Computed values

Q: What does DFT-HSE06 give for WTaN2 (Imm2, No. 44)?
A: The cell volume per atom is 10.3 Å^3/atom.

Task: estimate the DFT-r2SCAN result for Al4Co3 (I4/mmm, No. 139) (ε_biax = +1.5% in the (001) plane) (remark: doubtful).
Answer: cell volume per atom 12.7 Å^3/atom

Task: estimate the PET-OMat-S (machine-learned potential) result for Co5In2Ni (R3m).
Answer: cell volume per atom 13.8 Å^3/atom

Q: What does r2SCAN+D4 give for C7H12Cl6N6O6 (C2) (at 3 GPa)?
A: The cell volume per atom is 10.3 Å^3/atom.
Measurements on C7H12Cl6N6O6 (C2) at ambient pressure find a volume of 12.30 Å³/atom (295 K, diffraction).

Q: What does r2SCAN+SOC give for ordered Ge0.2Si0.8 (I41/amd, No. 141)?
A: The cell volume per atom is 20.6 Å^3/atom.

Task: estimate the DFT-PBEsol result for Ni2CoRuSi8 (R-3m, No. 166).
Answer: cell volume per atom 13.3 Å^3/atom

Task: estimate the r2SCAN+rVV10 result for Bi4InSe7 (P-3m1, No. 164) (ε_biax = -2% in the (0001) plane).
Answer: cell volume per atom 27.9 Å^3/atom

Q: What does DFT-r2SCAN give for La4Bi3Te (Pmmm)?
A: The cell volume per atom is 36.3 Å^3/atom.

Task: estimate the r2SCAN+D3(BJ) result for SiP2O6F2 (P-3, No. 147).
Answer: cell volume per atom 11.2 Å^3/atom

Q: What does GFN1-xTB (tight binding) give for CSi3 (Pmmn, No. 59)?
A: The cell volume per atom is 16.1 Å^3/atom.

Q: What does DFT-r2SCAN give for AlIn2Sb3 (I4/mmm, No. 139) (-1.5% strain applied along the [110] axis)?
A: The cell volume per atom is 26.4 Å^3/atom.

Task: estimate the DFT-r2SCAN result for Fe2Te3O12 (P21/c, No. 14) (remark: not the ground state).
Answer: cell volume per atom 15.2 Å^3/atom